| Compound | Symmetry | Case | observed | Theory | Remark | Result |
|---|---|---|---|---|---|---|
| layered perovskite Sr2RuO4(001) surface | No. 139 | d_slab = 6.3 Å | - | HSE | - | mean density of states in a window of roughly ±0.2 eV centred on E_F 0.391 states/eV per atom |
| CdS | Cm | Se substituting for S (site 4 of 6), 1 in 24 | undoped CdS (P63mc): band gap = 2.42 eV | HSE | - | calculated largest spacing between adjacent energy levels near the Fermi level 2.106 eV; calculated HOMO-LUMO gap 2.106 eV |
| monoclinic TiMo8(010) surface | No. 12 | d_slab = 6.6 Å | - | N12 | - | mean density of states in a window of roughly ±0.2 eV centred on E_F 1.096 states/eV per atom |
| hexagonal Mg3Y3PdCuGa | No. 174 | - | - | DFT-LDA | - | mean density of states in a window of roughly ±0.4 eV centred on E_F 0.743 states/eV per atom |
| rhodplumsite (Rh3Pb2S2) | - | - | - | optB86b-vdW | - | mean density of states in a window of roughly ±0.4 eV centred on E_F 0.511 states/eV per atom |
| Ag2TeO3 | P21/c | (001) surface, 10.8 Å film | - | r²SCAN | - | conduction band minimum below the vacuum level 3.2 eV |
| tetragonal perovskite KMnF3 | No. 140 | Fe_Mn, 1 of 8 replaced | - | HSE | doubtful | calculated largest spacing between adjacent energy levels near the Fermi level 3.796 eV |
| monoclinic MgZn3SSe3(010) surface | No. 8 | d_slab = 8.0 Å | - | PET-OMAD-S (machine-learned potential) | - | surface energy γ 0.4 J/m2 |